HfO2 [P63mc] by PBE+D3(BJ) → bulk modulus 76 GPa; vs observed: HfO2 (PbCl2 type, Pnma): bulk modulus 340 GPa
double perovskite Sr2MgWO6 [I4/m], -1% uniaxial strain along [001] by SevenNet-l3i5 (machine-learned potential) → volume 13 Å³ per atom
LiBC [P63/mmc] by PBE (remark: without LO-TO splitting) → highest zone-center phonon 1165 cm⁻¹; vs observed: highest zone-centre phonon 1180 cm⁻¹ (hexagonal, ordered B-C layers, infrared reflectivity)
CoWP [Pnma] by WC → density of states within about 0.4 eV of the Fermi level 0.636 states/eV per atom
In2GaP2As [Imm2], +1.5% biaxial strain in the (001) plane by PBE (remark: doubtful: the gap is so narrow that the bands may be crossed or inverted) → calculated smallest direct gap 0.124 eV
NaLaTi2O6 [I-42m] by r2SCAN → lattice constant a 5.430 Å, lattice constant c 7.820 Å, density 5.093 g/cm³, mean distance to the nearest neighbour 2.063 Å
NaCuF2 [P4/mmm] by PET-MAD-S 1.6 (machine-learned potential) → formation energy -2.0 eV per atom
SnSi4C5 [I-4m2] by r²SCAN+rVV10 → calculated band gap 1.4 eV
semi-Heusler MnCuSb, on the lattice of MnPtSb by r2SCAN → elastic constant C12 46.30 GPa, elastic constant C44 41.99 GPa, largest spin moment on one atom 4.338 μB, Poisson's ratio (Hill average) 0.274, longitudinal speed of sound in a polycrystal 3.958 km/s, transverse speed of sound in a polycrystal 2.208 km/s; vs observed: unstrained MnCuSb (cubic half-Heusler, F-43m): ordered moment 3.95 μB (for Mn)
frohbergite (FeTe2) by SevenNet-0 (machine-learned potential) (remark: doubtful: it includes the strain energy of another functional's geometry) → formation energy -0.2 eV per atom; vs observed: formation enthalpy -17.3 kcal/mol (ε, 298 K)
W4Cu3 [Fmm2] by EAM (force field) (remark: doubtful: it relaxed to a cell whose proportions differ from the given one's by over 8%) → lowest optical phonon at the zone centre (negative if imaginary) 14.97 cm⁻¹
SrIn2Si2 [I4/mmm] by PET-OMat-S (machine-learned potential) (remark: without LO-TO splitting) → highest zone-center phonon 371 cm⁻¹